Formula, Space group, Case, Method, Remark, Result, observed
CuNiSeS, P3m1, -, r²SCAN, -, formation energy -0.22 eV per atom, -
strontium lanthanum gallate, I4mm, "neutral Ga monovacancy, 35-atom cell", PBEsol, -, net spin moment of the cell 3 μB; largest spin moment on one atom 0.292 μB, -
B1 zirconium nitride(110) slab, -, 8.0 Å film, PBEsol, -, surface energy 2.95 J/m², -
LaY5Ta2O14, C2/m, -, MACE-MPA-0 (machine-learned potential), -, shear modulus (Hill average) 55.61 GPa; Young's modulus (Hill average) 145.7 GPa; highest zone-centre vibration of the computed cell 878.5 cm⁻¹; Poisson's ratio (Hill average) 0.310; longitudinal speed of sound in a polycrystal 5.616 km/s; transverse speed of sound in a polycrystal 2.945 km/s, -
MoMn(100) slab, Cmmm, 10.9 Å film, PBEsol, doubtful: it includes the strain energy of another functional's geometry, surface energy 3.05 J/m², -
In2GaN3, P3m1, "neutral Li in an interstitial position, 36-atom cell", PBE, -, largest shift of a host atom 0.136 Å, -
indium(I) chloride, -, "(001)-oriented film, about 9 Å thick", PBEsol, -, electron affinity 3.44 eV, -
Ag2CeYSe4, C2/m, "neutral Ag monovacancy, 32-atom cell, from the pure elements", MACE-MPA-0 (machine-learned potential), -, formation energy -0.59 eV, -
RhCuAl4, I422, "neutral Rh monovacancy, 24-atom cell, from the pure elements", PW91, doubtful: it includes the strain energy of another functional's geometry, formation energy 2.69 eV, -
Sr2OsH6, Fm-3m, -, PW91, -, formation energy -0.60 eV per atom, -
Zn3AlGaO6, Pm, -, PBE, -, density 5.227 g/cm³; mean distance to the nearest neighbour 1.957 Å; lattice constant a 5.532 Å; lattice constant b 3.189 Å; lattice constant c 14.13 Å; β of the conventional cell 97.49 °, -
SnGeSi2O8, C2, -, PBE, -, mean distance from Sn to its 4 nearest neighbours 1.952 Å, -
Mg2CaCl6, C2/m, -, PBE+D3(BJ), -, volume 23.8 Å³ per atom, -
potassium hexafluorogermanate, P-3, "neutral K monovacancy, 27-atom cell", PBEsol, -, net spin moment of the cell 1 μB; largest spin moment on one atom 0.050 μB, -
RhCo(11-20) slab, R-3m, 4.0 Å film, PBE, -, mean distance to the nearest neighbour 2.439 Å; distance between the film's outermost nuclei 2.549 Å; shortest distance between two atoms 2.236 Å, -
ordered Ta0.25Nb0.75N(100) slab, Imm2, 4.4 Å film, PBEsol, -, mean distance to the nearest neighbour 2.025 Å; distance between the film's outermost nuclei 2.928 Å; shortest distance between two atoms 1.977 Å, -
ordered Sc0.5In0.5N, -, "(11-20)-oriented film, about 8 Å thick ({110} on the underlying cubic axes)", HSE06, -, ionization energy 4.43 eV, -
Ga6P2AsSb3, Pm, "neutral Ga-on-P antisite defect (site 1 of 2), 24-atom cell, from the pure elements", r²SCAN, doubtful: it includes the strain energy of another functional's geometry, formation energy 1.55 eV, -
Ta3As2P, Imm2, -, MACE-MPA-0 (machine-learned potential), -, lowest optical phonon at the zone centre (negative if imaginary) 92.69 cm⁻¹, -
TaNb2N3, R32, "B incorporated on the N sublattice, under -1% of biaxial strain in the (0001) plane, 1 in 12", PBEsol, -, lattice constant a 5.026 Å; lattice constant c 8.630 Å; mean distance from the doped site to its 6 nearest neighbours 2.220 Å; change in volume per atom 0.118 %, -
Cd4Hg4TeS3Se4, R3m, -, PET-OMAD-S (machine-learned potential), -, volume 27.8 Å³ per atom, -
ordered W0.5Mo0.5Si2, Cmmm, -, SevenNet-l3i5 (machine-learned potential), -, lowest optical phonon at the zone centre (negative if imaginary) 96.88 cm⁻¹, -
In3GaP2As2, P-4m2, "Ge substituting for Ga, 1 in 4", PBE+D3, doubtful: it includes the strain energy of another functional's geometry, substitution energy 1.02 eV, -
PdSeS, P2_1/c, -, PBEsol, -, volume 19.4 Å³ per atom, -
Ge4SSe2Te, Pm, "Bi substituting for Te, 1 in 4", r2SCAN+rVV10, -, lattice constant a 4.518 Å; lattice constant b 3.831 Å; lattice constant c 11.25 Å; mean distance from the doped site to its 3 nearest neighbours 2.797 Å; change in volume per atom 0.265 %, -
ordered Ge1.5Si1.5N4, Pm, -, PBEsol, -, formation energy -0.67 eV per atom, -
ordered Bi2S1.5Te1.5, C2/m, -, PET-OMAD-S+D3(BJ) (machine-learned potential), -, volume 28.5 Å³ per atom, -
YPtCd(110) slab, I4mm, 12.9 Å film, PBEsol, -, mean distance to the nearest neighbour 2.848 Å; distance between the film's outermost nuclei 10.51 Å; shortest distance between two atoms 2.781 Å, -
Cs3KCl2I2, I4/mmm, -, r²SCAN, -, calculated band gap 4.65 eV, -
AuInTe2, R3m, -, PBE, -, density of states within about 0.2 eV of the Fermi level 0.228 states/eV per atom; mean Fermi velocity 4.326 10⁵ m/s, -
Ti2NbN3, Immm, -, PBE, -, density of states within about 0.2 eV of the Fermi level 0.405 states/eV per atom, -
wurtzite InAs, P63mc, -, MACE-MPA-0+D3(BJ) (machine-learned potential), -, volume 28.8 Å³ per atom, InAs (F-43m): volume 27.79 Å³/atom (diffraction)